According to r2SCAN+rVV10, CuAuTe3 (P3m1) has a density of 8.26 g cm⁻³, a signed distance to the hull of all other phases (positive above) of 100 meV/atom, a cohesive energy of 3.06 eV atom⁻¹ and a density of states at the Fermi level of 0.59 per eV per atom.
According to DFT (r2SCAN), TlBa4InTa2O12 (I41/a) has a magnetic moment of 0.0 Bohr magnetons per atom.
At the DFT (r2SCAN) level, CsNaSnSi5As6 (P21/m) shows a density of 3.56 g cm⁻³ and a cohesive energy of 3.54 eV atom⁻¹.
At the r2SCAN+rVV10 level, BaSrInO3Cl (P4/nmm) shows a density of 5.61 g cm⁻³, a signed distance to the hull of all other phases (positive above) of 10 meV/atom and a cohesive energy of 5.05 eV atom⁻¹.
At the DFT (r2SCAN) level, the Ta2O5(100) surface (Fm-3m) shows an adsorption energy of H2O calculated with the r²SCAN functional of -0.95 eV.
According to DFT (r2SCAN), LaNiO3 (P63/mmc) has a heat of formation of -2.4 eV atom⁻¹.
At the DFT (r2SCAN) level, the Sc4Zr2Cu8Be12Zn3(10-1) surface (C2/m) shows a surface formation energy of 1.9 J/m^2.
At the the study of doping limits (r2SCAN, against HSE06's band edges) level, Sn3GeO8 (P2) shows an EF − EV at the p-type doping limit of 1.35 eV and an n-type dopability limit below the conduction-band minimum (CBM) of -2.08 eV.
At the DFT (r2SCAN) level, CsNb2Ir17 (P-3m1) (face: (0 0 1)) shows a proportion of the equilibrium crystal habit covered by {0001} faces of 77 %.
At the HSE06+D3 level, ScSiTe3 (R-3) shows a heat of formation of -0.8 eV atom⁻¹.
At the a Pourbaix diagram (r2SCAN, with tabulated energies of ions and oxides) level, Ti6RhGa (Pmna) (pH: 1) shows a Pourbaix decomposition energy at pH 1 and 0.5 V of 4.74 eV atom⁻¹, a dissolved plus gaseous atom fraction on an O- and H-free basis (pH = 1, E = 0.5 V) of 88 % and a Pilling–Bedworth ratio for the O-containing solids formed at pH 1 and 0.5 V of 0.0.
At the DFT (r2SCAN) level, Nb2S3 (P-6m2) shows a heat of formation of -1.2 eV atom⁻¹.
At the DFT (r2SCAN) level, the (110) surface of Lu2Pt2O7 (Fd-3m) shows an ionization potential of 4.7 eV.
At the DFT (r2SCAN) level, layered perovskite Sr2MoO4 (I4/mmm) shows a proportion of the equilibrium crystal habit covered by {001} faces of 33 %.
At the BEEF-vdW, on RPBE's structures level, the CaCu6O8(111) surface (Fm-3m) shows a BEEF-vdW adsorption energy of OH of 0.89 eV, a BEEF-vdW adsorption energy of OOH of 3.73 eV and an E_ads(OH) − E_ads(OOH) (BEEF-vdW) of -2.84 eV.
According to r2SCAN+rVV10, LiHg30CmSe8S24 (Cm) (remark: the magnetic order is undecided) has a largest atomic magnetic moment of 6.65 Bohr magnetons, a volume magnetization μ0M of 0.05 T and a ferromagnetic stabilization energy relative to the lowest competing magnetic order of 0.0 meV per magnetic atom.
At the DFT (r2SCAN) level, the Ag3CuS3(110) surface (P21/m) shows a surface formation energy of 0.2 J/m^2.
At the DFT (r2SCAN) level, BaYAgTe3 (Cmcm) shows a heat of formation of -1.5 eV atom⁻¹.
At the hybrid DFT (HSE06) level, Sn2GeO4 (P42/mbc) shows a calculated lowest direct bandgap of 2.26 eV and a calculated E_gap with SO coupling of 2.24 eV.
At the r2SCAN+U+rVV10 level, CuAl2Si4O12 (P-1) shows an interlayer slip barrier per unit area of 4.16 meV/Å^2 and a sliding barrier ΔE_slide (larger value if there are two inequivalent gaps) of 4.16 meV/Å^2.
At the DFT (r2SCAN) level, the Mo5Ga(0001) surface (P-3m1) shows a surface formation energy of 2.5 J/m^2.
At the DFT (r2SCAN) level, the NiZnAs(111) surface (P4/nmm) (NSP calculation) shows a vacuum work function of 4.7 eV.
According to DFT-PBEsol, Ti2Nb2N5 (Cmcm) has a bulk modulus B of 281 GPa.
According to DFT (r2SCAN), CaCo7Si3 (I4/mmm) (remark: the magnetic order is undecided) has a largest atomic magnetic moment of 2.07 Bohr magnetons, a volume magnetization μ0M of 0.76 T, an absolute value of the spin polarization at EF of 34 % and a ferromagnetic stabilization energy relative to the lowest competing magnetic order of 1 meV per magnetic atom.
According to DFT (r2SCAN), CaYNi2Ga2 (P4mm) has a G of 34 GPa and a Young's modulus of elasticity of 87 GPa.
According to DFT (r2SCAN), CaFe3Ni2 (P6/mmm) has a surface energy weighted by Wulff facet area fractions of 1.65 J/m^2, a Wulff area fraction of the main facet family of 26 %, an equilibrium morphology flatness of 1, an equilibrium crystal shape (ECS) elongation of 1.18, a sphericity Ψ of the equilibrium particle shape of 0.97 and a formation energy of a 5 nm nanoparticle of 0.248 eV atom⁻¹.
According to DFT (r2SCAN), the (11-1) surface of MgTiO3 (P21/c) has a surface formation energy of 1.2 J/m^2.
According to DFT (r2SCAN), Sr2LaAlO5 (Ima2) has a bulk modulus B of 108 GPa.
According to r2SCAN+rVV10, AlSb (Pm-3n) has a heat of formation of 0.0 eV atom⁻¹. When AlSb (F-43m) is measured, the formation enthalpy is -12.034 kcal/mol, or -0.26092 eV/atom (298 K).
According to DFT (r2SCAN), TlLa6Hf10Se6S20 (C2/m) has a magnetic moment of 0.0 Bohr magnetons per atom.
At the r2SCAN+rVV10 level, Pd2Cd3 (P2/m) shows a magnetic moment of 0.0 Bohr magnetons per atom.
According to hybrid DFT (HSE06), ZnBe2Te3 (Cc) has a heat of formation of -0.5 eV atom⁻¹.